Computed values

At the GGA-PBEsol level, Ba3BrCl5 [Amm2] shows a formation enthalpy of -2.6 eV/atom. At the HSE12s level, ordered Mg₀.₅Zn₀.₅GeP₂ [I4̄] (constrained to the MgCdGe₂P₄ lattice) shows a calculated lowest direct bandgap of 1.846 eV. At the HSE level, Ta₂NiS₂O₄ [Cm] (remark: doubtful: the cell and its end members may not have kept one structure) shows a mixing energy relative to NiTa₂O₆ and NiTa₂S₆ in the P42/mnm structure of 104.9 meV/atom. According to CHGNet 0.3.0 (machine-learned potential), PbSnS2 [R-3m] (+0.5% biaxial strain in the (0001) plane) has a volume per atom of 26 Å³/atom. At the GW (G₀W₀@HSE06) level, CuLa₂LiO₂S₂ [P4̄m2] ((100) in-plane biaxial strain of -0.8%) shows a calculated lowest direct bandgap of 3.504 eV. At the PET-OMat-S+D3(BJ) (machine-learned potential) level, H2ScBr5 [P1] (remark: without LO-TO splitting) shows a maximum zone-center phonon frequency (no LO-TO splitting) of 1312 cm^-1. At the GGA-PBEsol level, CuW₂ [P3̄m1] shows a mean density of states in a window of roughly ±0.2 eV centred on E_F of 0.655 states/eV per atom, a mean Fermi speed of 4.272 10⁵ m/s, a shear modulus (VRH average) of 79.98 GPa, an aggregate Young's modulus Y (VRH) of 217.9 GPa, an elastic tensor component C11 of 405.6 GPa and an elastic tensor component C12 of 201.6 GPa. At the WC level, CuSiSbS [R3m] (remark: doubtful: it includes the strain energy of another functional's geometry) shows a formation enthalpy of -0.2 eV/atom. At the GGA-PBEsol level, A15 RhNb₃ (uniaxial [110] strain of -0.5%) shows a lowest optical-branch frequency at the BZ center (negative for an imaginary mode) of 107.5 cm^-1. At the GFN1-xTB (tight binding) level, zincblende GaAs [F4̄3m] (uniaxial [111] strain of +3.6%) shows a volume per atom of 25 Å³/atom. As measured, unstrained GaAs (F-43m) has a volume of 22.59 Å³/atom (diffraction). According to DFT-LDA, ordered Hf₀.₅Ti₀.₅SeTe [P3̄m1] has a volume per atom of 23 Å³/atom. According to GGA-PBEsol, SrBi2O6 [P-31m] (at 3 GPa) has a lowest optical-branch frequency at the BZ center (negative for an imaginary mode) of 77.37 cm^-1, a mean electronic dielectric constant ε_∞ of 4.481, a n_avg (long-wavelength limit, mean over directions) of 2.117 and a birefringence Δn (n_e − n_o) of -0.313. At the PET-OMat-S (machine-learned potential) level, Mo2Sn3Ge [Fmm2] shows a volume per atom of 20 Å³/atom. According to GGA-PBEsol, PdLiKCl₆ [P312] ((112̄0) in-plane biaxial strain of -2.4%) (remark: without LO-TO splitting) has a maximum zone-center phonon frequency (no LO-TO splitting) of 353 cm^-1. At the PET-MAD-S 1.6 (machine-learned potential) level, ScGaMgSe₂Te₂ [C2] shows a lowest optical-branch frequency at the BZ center (negative for an imaginary mode) of 55.11 cm^-1. At the mBEEF level, AgCu [Pmmn] (constrained to the AuAg lattice) shows a mean density of states in a window of roughly ±0.2 eV centred on E_F of 0.281 states/eV per atom and a mean Fermi speed of 11.02 10⁵ m/s.